DFT results

| formula | symmetry | method | bulk modulus [GPa] | measured |
|---|---|---|---|---|
| Ti3TaCo12 | R-3m | MACE-MPA-0 (machine-learned potential) | 197 | - |
| beta-NiZn | Pm-3m | MACE-MPA-0 (machine-learned potential) | 139 | - |
| NbMo | Cmmm | DFT-r2SCAN | 224 | - |
| Pd3Ga2Sn2 | Cm | SevenNet-l3i5 (machine-learned potential) | 85 | - |
| ordered Cd0.8Zn0.2O | R-3m | SevenNet-l3i5 (machine-learned potential) | 134 | - |
| InB2N3 | Cmc21 | SevenNet-l3i5 (machine-learned potential) | 234 | - |
| In2BiSe4 | P4/nnc | SevenNet-l3i5 (machine-learned potential) | 16 | - |
| Ru2Ni2SiGe | P3m1 | PET-OMat-S (machine-learned potential) | 215 | - |
| CdHgTe2 | Pmn21 | DFT-PBE | 34 | - |
| Ag2CuAl2 | R3m | EAM (force field) | 105 | - |
| CdHgZnSe3 | P3m1 | PET-MAD-S 1.6 (machine-learned potential) | 51 | - |
| BeSbSe3 | R-3 | PET-OMAD-S+D3(BJ) (machine-learned potential) | 44 | - |
| rhombohedral GeSe | R3m | DFT-PBE | 36 | GeSe (Pnma): bulk modulus 37.9 GPa |
| ScInO3 | Pm-3m | SevenNet-0 (machine-learned potential) | 124 | - |
| In3PSb2 | Imm2 | PET-OMat-S (machine-learned potential) | 43 | - |
| ordered InP0.25As0.75 | P3m1 | SevenNet-0 (machine-learned potential) | 44 | - |